First-principles data

With PET-OMat-S (machine-learned potential), we obtain for Ni$_3$PdZr$_2$HfSb$_4$ (space group No. 6) a volume of 19.5 Å³ per atom.
With rev-vdW-DF2, we obtain for PNS$_2$Cl$_6$ (space group No. 71) a volume of 23.0 Å³ per atom.
As measured, unstrained ScSe (Fm-3m) has a volume of 20.09 Å³/atom (diffraction). With DFT (PBEsol), we obtain for rock-salt ScSe (space group Fm-3m) (-3% biaxial strain in the (111) plane) a volume of 19.2 Å³ per atom.
Calculations on Hf3Nb2N5 (space group C2/m) with DFT (r2SCAN) yield a volume of 11.3 Å³ per atom.